First-principles data

Compound	Space group	System	Method	Atomic volume [Å3/atom]	experiment
PbSnBi2	R3m	at 4 GPa	DFT (LDA)	29	-
ScInAlN3	C2/c	-	DFT-PBE	11	-
CoRuGeSi	Pmn21	-	DFT (LDA)	13	-
SnSi4C5	R3m	-1.5% biaxial strain in the (10-10) plane	PET-MAD-S 1.6 (machine-learned potential)	11	-
In2PAs	P-4m2	-	LAK	28	-
Si3C5	P-43m, #215	biaxial ε∥ = -1.5%, (001) plane	GFN1-xTB (tight binding)	9	-
cubic NaO3Cl	-	-	DFT-PBEsol	14	volume = 14.12 Å³/atom (diffraction)
Y2MgO4	I4/mmm, #139	at p = 2 GPa	PET-OMat-S (machine-learned potential)	12	-
AuAgBr2	P3m1, #156	-	PET-OMat-S+D3(BJ) (machine-learned potential)	26	-
Ni3Co3Mo2	Pmmm, #47	-	DFT-PBEsol	11	-
TiZr3O8	R-3m, #166	-	DFT-PBEsol	10	-
PbSi5Ge6	P3m1, #156	uniaxial strain ∥ [0001]: +2%	SevenNet-l3i5 (machine-learned potential)	24	-
VNbN2	Pmm2, #25	-	SCAN	10	-
MnFeBiSrO6	R3, #146	-	PET-OMat-S (machine-learned potential)	12	-
WMgSr2O6	I4/m, #87	-	DFT-PBEsol	12	-
NbTaO5	Pmm2, #25	uniaxial strain ∥ [001]: -1%	SevenNet-0+D3(BJ) (machine-learned potential)	13	-
CdZnSe2	P3m1	+1% biaxial strain in the (0001) plane	DFT-PBEsol	26	-
In3GaAs4	R3m, #160	-	MACE-MPA-0 (machine-learned potential)	28	-
SnCsIBr2	P4/mmm, #123	uniaxial strain ∥ [110]: -2%	PET-MAD-S 1.6 (machine-learned potential)	42	-
Co6Nb7	R-3m, #166	-	DFT-PBE	14	-
MgGeO3	P4mm, #99	-	MACE-MPA-0+D3(BJ) (machine-learned potential)	11	MgGeO3 (C2/c): volume = 10.88 Å³/atom (293 K, diffraction)
CdI2-type MgBr2	-	biaxial ε∥ = -1%, (0001) plane	PET-OMat-S+D3(BJ) (machine-learned potential)	26	-
Co	Fm-3m	-	DFT-PBE	11	volume = 11.17 Å³/atom (diffraction)
In3PSb2	I4/mmm, #139	uniaxial strain ∥ [100]: -0.8%	DFT (r2SCAN)	26	-